At the PBE level, rutile VO2 (P42/mnm) (+0.75% shear strain between [001] and [110]) shows a magnetic moment of 0.3 μB/atom.

According to WC, hexagonal CrNbN2 (P-6m2) has a magnetic moment of 0.2 μB/atom.

According to PBE, tetragonal Cr2MnCGe (I4/mcm) has a magnetic moment of 0.7 μB/atom.

At the LDA level, cubic perovskite barium ruthenium trioxide (Pm-3m) (pressure: 4 GPa) (remark: doubtful) shows a magnetic moment of 0.2 μB/atom. Experiment gives BaRuO3 (3C cubic perovskite, Pm-3m) at ambient pressure a saturation moment per atom of 0.16 μB.

According to rev-vdW-DF2, orthorhombic Cr2OTeI2 (Pmm2) has a magnetic moment of 1.0 μB/atom.

According to r2SCAN, Fe2SnBiO6 (R3) has a magnetic moment of 0.1 μB/atom.

According to PBE, NiO (Fm-3m) (-3% biaxial strain in the (110) plane) has a magnetic moment of 0.8 μB/atom.

According to PBE, monoclinic VTiNb2O8 (Cm) has a magnetic moment of 0.2 μB/atom.

At the PBEsol level, rhombohedral Mn3Mg2LiO8 (R3m) (ε_biax = -1.2% in the (0001) plane) shows a magnetic moment of 0.6 μB/atom.

At the r2SCAN level, hexagonal SnFe3 (P63/mmc) (moments aligned ferromagnetically) shows a magnetic moment of 1.9 μB/atom. Experimentally, SnFe3 (P63/mmc) has a saturation moment per atom of 1.7 μB (single crystal, 2 K, SQUID magnetometry).

According to AM05, LiVS2 (P-3m1) (remark: not the ground state; doubtful: it relaxed to a cell whose proportions differ from the given one's by over 8%) has a magnetic moment of 0.0 μB/atom.

At the PBE level, LiNbO3-type manganese metastannate (remark: not the ground state) shows a magnetic moment of 1.0 μB/atom.